Computed values

| crystal | symmetry | case | method | remark | result | experimental value |
|---|---|---|---|---|---|---|
| GaAlBP3 | P3m1 | - | PET-MAD-S 1.6 (machine-learned potential) | - | polycrystalline shear modulus in the Voigt-Reuss-Hill approximation 65.46 GPa; isotropic Young's modulus in the Voigt–Reuss–Hill (VRH) scheme 160.6 GPa; elastic constant C11 179.6 GPa; elastic constant C12 51.80 GPa; elastic constant C13 45.23 GPa; elastic constant C33 242.5 GPa | - |
| ZrSi4GeN8 | I-4 | +1.6% biaxial strain in the (001) plane | PBE | doubtful | directional harmonic mean hole mass ⟨1/m_h*⟩⁻¹ 2.369 mₑ | - |
| Zn2GeSiN4 | P2_1 | - | HSE06@PBE | - | calculated minimum direct band gap 4.183 eV | - |
| RbCdSb | P4/nmm | - | PBEsol | - | heat of formation -0.38 eV/atom | - |
| WMoS2Se2 | P-6m2 | -0.5% biaxial strain in the (0001) plane | PBEsol+D3(BJ)-ATM | - | strain energy per atom 0.789 meV atom⁻¹; ⟨σ_∥⟩ (tension positive) -1.429 GPa | - |
| rocksalt TiC | - | -1% uniaxial strain along [001] | PBEsol | - | mean atomic volume 9.9 Å^3/atom | unstrained TiC (Fm-3m): volume = 10.13 Å³/atom (diffraction) |
| Zr2GeSiO8 | I-4 | +2.4% uniaxial strain along [110] | PBE | - | c lattice constant 10.58 Å; D_calc 5.416 g cm⁻³; mean NN distance 1.804 Å; shortest O nearest-neighbour distance 1.673 Å; first-shell O bond distance (max.) 1.796 Å; average Poisson strain -0.784 % | - |
| RuGe | Pm-3m | -2.4% uniaxial strain along [001] | LDA | - | calculated band gap 0.00 eV | unstrained RuGe (B20 cubic, P213): band gap = 0.15 eV (ceramic, electrical resistivity) |
| Ga2Al3Sb4As | Imm2 | - | PBEsol+D3(BJ) | - | calculated band gap 0.43 eV | - |
| potassium strontium vanadium oxide (KSrVO4) | Pnma | -3% biaxial strain in the (100) plane | PET-OMAD-S (machine-learned potential) | - | strain energy per atom 10.36 meV atom⁻¹; ⟨σ_∥⟩ (tension positive) -3.761 GPa | - |
| zinc chromium telluride (ZnCrTe2) | Pmmm | - | MACE-MPA-0 (machine-learned potential) | not the ground state | Debye temperature derived from elastic moduli 240.6 K | - |
| barium strontium niobium oxide (BaSrNb2O6) | P4/mmm | - | BLYP | - | calculated band gap 0.00 eV | - |
| Ag2MnSn intermetallic | Fm-3m | - | WC | doubtful: it includes the strain energy of another functional's geometry | heat of formation 0.16 eV/atom | - |
| ScAsSe2Te | R3m | - | r2SCAN+rVV10 | without LO-TO splitting | highest phonon wavenumber at q = 0 (without LO–TO splitting) 269 cm^-1 | - |
| Hg3ZnSeTe3 | R3m | - | AM05 | - | heat of formation -0.25 eV/atom | - |
| lithium gallium chloride (LiGaCl4) | C2/m | +3% uniaxial strain along [010], other dimensions held | HSE06@PBE | - | calculated band gap 4.43 eV | - |